Computed values

MACE-MPA-0 (machine-learned potential) run on HfGeSiS₆ (P2) finished: volume = 32 Å³/atom
HSE06@PBE run on Sr3ReH7 (P63/mmc) finished: calculated band gap = 1.7 eV
LDA run on Si2N2O (Cmc21), +2% uniaxial strain along [100] finished: calculated band gap = 5.4 eV
GGA-PBEsol run on MoSe₂, two-dimensional structure, uniaxially strained in-plane by +0.5%, normal to a shortest lattice vector finished: ionization energy = 5.4 eV
GGA-PBE run on Fe₂RhCo (Fm3̄m) finished: density of states within about 0.2 eV of the Fermi level = 0.890 states/eV per atom, mean Fermi velocity = 2.995 10⁵ m/s, spin polarisation near the Fermi level = -69.84 %, largest spin moment on one atom = 2.970 μB
PET-OMAD-S (machine-learned potential) run on CuTaSe₃ (Amm2) finished: formation energy = -0.3 eV/atom
optB88-vdW run on Sr2HfTiO6 (P4/mmm) (remark: doubtful) finished: mean electron effective mass = 0.67 m_e
r²SCAN run on InGa₂PAs₂ (P3m1), +3% axial strain in the [112̄0] direction (remark: without LO-TO splitting) finished: highest zone-center phonon frequency = 328 cm-1
GGA-PBE run on B2 CoGa (Pm-3m) finished: density of states within about 0.2 eV of the Fermi level = 0.636 states/eV per atom, mean Fermi velocity = 2.660 10⁵ m/s
GGA-PBEsol run on cementite-type Co₃C, -1.2% axial strain in the [100] direction finished: density of states within about 0.4 eV of the Fermi level = 1.111 states/eV per atom, spin polarisation near the Fermi level = -47.85 %, largest spin moment on one atom = 0.987 μB, energy relative to the unstrained cell = 1.342 meV/atom, uniaxial stress, positive in tension = -4.048 GPa
MACE-MPA-0 (machine-learned potential) run on SnSSe, sheet, +4.8% biaxial strain in its plane finished: lowest optical phonon at the zone centre (negative if imaginary) = 130.6 cm⁻¹
LDA run on Ga₂AlPAs₂ (P3m1), +1.5% equibiaxial strain in (112̄0) finished: volume = 22 Å³/atom
GGA-PBE run on ZnO (F-43m) finished: calculated smallest direct gap = 0.657 eV; vs measured: band gap 3.27 eV (zinc blende)
rev-vdW-DF2 run on PbSi₃C₃Sn (P3m1) (remark: doubtful) finished: density of states within about 0.2 eV of the Fermi level = 0.207 states/eV per atom
vdW-DF run on Sc₃GaO₆ (R3) finished: calculated smallest direct gap = 4.423 eV
GGA-PBEsol run on TaNb₂CN₂ (P6̄m2) finished: elastic constant C33 = 819.6 GPa, elastic constant C44 = 178.8 GPa, Drude plasma energy (mean over directions) = 3.984 eV, Drude plasma energy (in the basal plane) = 4.707 eV, Drude plasma energy (along c) = 1.817 eV, resistivity times mean free path, ρλ (mean over directions) = 13.61 10⁻¹⁶ Ω m²
GGA-PBEsol run on Sr2LaRuO6 (R-3) (remark: not the ground state) finished: bulk modulus = 127 GPa
LDA run on Li7Sn2 (Cmmm), +0.5% uniaxial strain along [010] finished: calculated band gap = 0.0 eV
PBE+U run on HfZr₂SiO₈ (Cmm2) finished: calculated smallest direct gap = 2.566 eV
SevenNet-l3i5 (machine-learned potential) run on Al2Cu (I4/mmm), at 6 GPa (remark: without LO-TO splitting) finished: highest zone-center phonon frequency = 337 cm-1
GGA-PBEsol run on Mg2Cd4Se3Te3 (P3m1) finished: mean electron effective mass = 0.09 m_e
GGA-PBEsol run on BaSrAu10 (P6/mmm), -0.8% uniaxial strain along [0001] finished: calculated band gap = 0.0 eV
GGA-PBEsol run on hexagonal close-packed Ta finished: density of states within about 0.2 eV of the Fermi level = 1.240 states/eV per atom, mean Fermi velocity = 5.137 10⁵ m/s
GGA-PBE run on Ti3Sn (Pm-3m), +1.5% uniaxial strain along [001] finished: density = 6.026 g/cm³, mean distance to the nearest neighbour = 2.924 Å, shortest distance from Ti to its first shell of neighbours = 2.924 Å, longest distance from Ti to its first shell of neighbours = 2.957 Å, mean transverse strain = -0.675 %; vs measured: unstrained Ti3Sn (P63/mmc): density 6 g/cm³
r²SCAN run on Ti₃IrSi₄ (Pm), +1% equibiaxial strain in (001) finished: longest distance from Ir to its first shell of neighbours = 2.676 Å, strain normal to the (001) plane = -1.134 %
GGA-PBE run on Ho2Mn4Si5 (Ibam) finished: volume = 15 Å³/atom
LAK run on Ruddlesden-Popper Sr₂TiO₄ (I4/mmm) finished: volume = 14 Å³/atom; vs measured: volume 13.58 Å³/atom (diffraction)
GGA-PBEsol run on GdZnTl (P6₃/mmc), +0.8% equibiaxial strain in (0001) finished: strain normal to the (0001) plane = -0.815 %
GGA-PBEsol run on SiCO₄ (P2), -2.4% equibiaxial strain in (010) finished: longest distance from C to its first shell of neighbours = 1.425 Å, strain normal to the (010) plane = 1.692 %
PET-OMat-S (machine-learned potential) run on MoRu2Pt2Al4 (P3m1) finished: formation energy = -0.3 eV/atom
LDA run on zinc-blende HgSe (remark: without LO-TO splitting) finished: highest zone-center phonon frequency = 137 cm-1; vs measured: highest zone-centre phonon 132 cm⁻¹ (far-infrared reflectivity)
rSCAN run on TiTa (Cmmm), +1.2% axial strain in the [100] direction finished: calculated band gap = 0.0 eV